Computed values

The (10-13) surface of CePdAs (P63/mmc) was studied in r2SCAN+rVV10, where its specific surface energy equals 1.37 J m-2.
Within r2SCANh, BaPdS2 (#63) is found to have a mean atomic volume of 25.8 Å3/atom.
LaIr5 (P6/mmm) was studied in r²SCAN, where its total magnetic moment per atom equals 0.00 μB per atom.
Sr7Cu8MgO16 (C2/m) was studied in r2SCAN+U, harmonic, where its minimum Γ-point optical phonon frequency using r2SCAN with a Hubbard U correction (imaginary modes negative) equals -106 cm⁻¹, its max. phonon frequency at q = 0 (r2SCAN+U, without NAC) equals 597 cm⁻¹, its lowest phonon frequency at cell-doubling wave vectors (r2SCAN+U, negative if imaginary) equals -117 cm⁻¹, its imaginary soft-mode frequency from r2SCAN with a Hubbard U correction (most negative value, 0 if none) equals -117 cm⁻¹ and its highest r2SCAN+U phonon frequency equals 620 cm⁻¹.
Within HSE06, as a correction to r2SCAN+rVV10, the (001) surface of Ba4Zr3O10 (I4/mmm) is found to have an ionization energy (HSE06) of 4.75 eV and a depth of the HSE06 conduction band minimum below the vacuum level of 0.04 eV.
Within r2SCAN+rVV10, a (001)-oriented surface of NdSmTe3 (#62) is found to have a specific surface energy of 0.72 J m-2.
Within r²SCAN, a (210)-oriented surface of TiCoSi (#62) (remark: on (210), O next to Ti, H to Si and Ti) is found to have a ΔE‡_diss(H2O*, r²SCAN) of 0.64 eV, an E_TS for H2O dissociation in r2SCAN of -0.384 eV and an E_ads(dissociated H2O, adjacent fragments, r2SCAN) of -1.47 eV.
GaOF (P41212) was studied in DD-r2SCANH with spin-orbit coupling, where its excess of the smallest direct bandgap over the fundamental bandgap at the DD-r2SCANH level equals 0.00 eV.
A (102)-oriented surface of ZnIn2SnSb4 (#121) was studied in r2SCAN+rVV10, where its valence band maximum below the vacuum level equals 4.69 eV.
Within r2SCAN+U, double perovskite Mn2FeReO6 is found to have a total magnetic moment per atom of 0.00 μB per atom. Experiment gives Mn2FeReO6 (P21/c) a saturation moment per atom of 0.5 μB (magnetisation).
Within r²SCAN, O_i in TaRu7 (#187) is found to have a binding energy of an extra oxygen atom to the host lattice of 0.30 eV, a relaxation volume Ω_rel of an interstitial oxygen atom of 10.8 Å3 and a Δμ_tot of the cell upon incorporation of a single O atom of 0.00 μB.
Ba24Pt3Ti20O69(CO3) (P3m1) was studied in r²SCAN, where its mass density equals 6.15 g cm⁻³, its energy relative to competing phases equals 27 meV atom⁻¹ and its cohesive energy equals 6.24 eV per atom.
Within the study of a defect (r2SCAN, against HSE06's band edges), Ca on Y's site in YWN3 (C2/c) is found to have a defect formation enthalpy at mid-gap E_F under the growth conditions most favourable to the defect of 1.26 eV.
Sn5Se6 (#12) was studied in r2SCAN+rVV10, where its total magnetic moment per atom equals 0.00 μB per atom.
A (001)-oriented surface of Hf2Ni3Cu4 (#12) (no spin) was studied in r²SCAN, where its E_vac − E_F equals 4.79 eV.
ZnIn4P4S (#160) was studied in r²SCAN, where its electronic dielectric permittivity ε_el (r2SCAN meta-GGA) equals 8.71.